Calculated properties

Crystal  Symmetry  Method  Remark  Static permittivity  observed
Li₂NbBiO₆  R3̄  GGA-PBEsol  -  39  -
MgTe  F-43m  GGA-PBE  -  8  MgTe (β, wurtzite, P63mc): static permittivity = 6.1
B₄SbP₃  P4̄3m  GGA-PBEsol  doubtful  11  -
Ge₃Sn₂SiN₈  C2  GGA-PBEsol  -  16  -
tetragonal ZnF₂  -  GGA-PBEsol  -  8  -
Na₆SO₅  P3  GGA-PBEsol  -  7  -
ordered Si₁.₅Ge₁.₅N₄  Pm  GGA-PBE  -  9  -
2H-GaP  -  GGA-PBE  doubtful  13  GaP (zincblende, F-43m): static permittivity = 11.1 (300 K)
rock-salt ZnO  -  GGA-PBE  doubtful  30  ZnO (wurtzite, P63mc): static permittivity = 8.5 (298 K)
KCl  Pm3̄m  DFT-LDA  -  7  KCl (Fm-3m): static permittivity = 5.03 (293 K)
Sc2AlIn3N6  Cm  GGA-PBEsol  doubtful  12  -
HfZrTiSiO₈  I4̄m2  GGA-PBE  -  19  -
MgZnRh₄O₈  F4̄3m  GGA-PBE  doubtful  12  -
MgZn₂Si₃N₆  P31m  r²SCAN+D3(BJ)-ATM  -  9  -
OsRuP4  P21/c  GGA-PBEsol  doubtful  31  -
BaPbTi₂O₆  R3m  GGA-PBEsol  -  165  -
ScInAl₂N₄  Pm  GGA-PBE  -  12  -
cubic BaCl₂  Fm3̄m  GGA-PBEsol  -  8  BaCl2 (Pnma): static permittivity = 11.4 (298 K, at 60 MHz)
Ba₂HfZrO₆  P4/mmm  GGA-PBEsol  -  46  -
AlGaPAs  Pmc2₁  GGA-PBEsol  doubtful  12  -
Mg₃ZnSe₃S  Amm2  GGA-PBEsol  -  21  -
β-PbF₂  -  GGA-PBEsol  doubtful  27  static permittivity = 29 (fluorite, single crystal, 298 K)
AlIn₂F₉  P3̄m1  GGA-PBEsol  -  6  -
ordered TaBr₂.₅Cl₁.₅  Cm  PBE+D3(BJ)  doubtful  7  -
Al₃InGa₂P₃As₃  Cm  GGA-PBEsol  doubtful  13  -
NaLiN₂O₆  R3̄  GGA-PBE  -  7  -
Sc₃InGa₂N₆  R3  GGA-PBE  -  14  -
ordered Hf₀.₅Ti₀.₅O₂  I4₁/amd  GGA-PBE  -  28  Hf0.5Ti0.5O2 (alloy, Pbcn): static permittivity = 33 (293 K, dielectric measurement at 1 kHz)
strontiofluorite (SrF₂)  -  GGA-PBEsol  -  7  static permittivity = 6.5 (300 K, at 500 Hz-100 GHz)
Se5S  C2  PBE+D3(BJ)  doubtful  20  -
In₃Al₂GaN₆  C2/m  GGA-PBE  doubtful  41  -
Ba₄HfZrSn₂O₁₂  I4/mmm  GGA-PBE  -  31  -